Computed values

When molybdenum disulphide [C2/m] is calculated with r²SCAN+D4, the mean surface energy of the equilibrium shape is 0.35 J/m², the share of the equilibrium shape on its main form of face is 58 %, the flatness of the equilibrium shape is 2.91, the elongation of the equilibrium shape is 1.26, the sphericity of the equilibrium shape is 0.73 and the formation energy of a 5 nm particle is -0.749 eV per atom.
When PdCu [R-3m] is calculated with r2SCAN meta-GGA, the volume is 13.4 Å³/atom. Experimentally, PdCu (Pm-3m) has a volume of 13.34 Å³/atom (diffraction).
We ran r2SCAN meta-GGA on Sc4TcPt11 [I4/mmm] and found that its volume is 15.8 Å³/atom.
We ran HSE06 hybrid DFT on Sr2BiTaO6 [P2_1/c] and found that its net moment is 0.00 μB/atom.
When a gadolinium aluminate perovskite(112) slab (against: SiC) is calculated with HSE06, as a correction to r²SCAN (remark: about 0.3 eV less on a face of like energy), the ionisation energy by HSE06 is 7.92 eV and the electron affinity by HSE06 is 1.09 eV.
When a Zn2GeTe4(10-10) slab [P-3m1] is calculated with r²SCAN+rVV10 (remark: perhaps lowered by a distortion), the surface energy is 0.20 J/m2.
We ran r²SCAN+rVV10 on a KIrTe3(001) slab [P2_1/m] and found that its surface energy is 0.44 J/m2.
We ran DD-r²SCANH with spin-orbit coupling on Y2MgTe4 [Fd-3m] and found that its excess of the least direct gap over the band gap by DD-r2SCANH is 0.00 eV.
When thallium metaborate [P4_1] is calculated with r2SCAN meta-GGA, the energy of formation is -1.97 eV/atom.
When an Au3Zn(101) slab [I4/mmm] is calculated with r2SCAN meta-GGA, the surface energy is 0.97 J/m2.
When Ta2ReAl3 [P6_3/mmc] is calculated with r2SCAN meta-GGA, the shear modulus is 111 GPa and the Young's modulus is 282 GPa.
When Ca2Pd5O12 [P-1] is calculated with r2SCAN meta-GGA, the energy of formation is -1.10 eV/atom.
When interstitial H in Tl2CaSe2 [R-3m] is calculated with r²SCAN+rVV10, against HSE06's band edges, the defect's donor level, below the conduction-band bottom is 1.13 eV, the defect's acceptor level, above the valence-band top is 0.19 eV, the defect's deepest level, from the nearer band edge is 0.19 eV and the formation energy of interstitial H⁺ at the valence-band top is 1.77 eV.
We ran r2SCAN meta-GGA on Sc3TlB5 [P-3m1] and found that its volume is 12.3 Å³/atom.
When Mg2ZnWN4 [Pmn2_1] is calculated with r²SCAN+rVV10, the shear modulus is 61 GPa and the Young's modulus is 161 GPa.
When a NaTi2Ta2N5(103) slab [C2/m] is calculated with r2SCAN meta-GGA, the work function is 2.33 eV.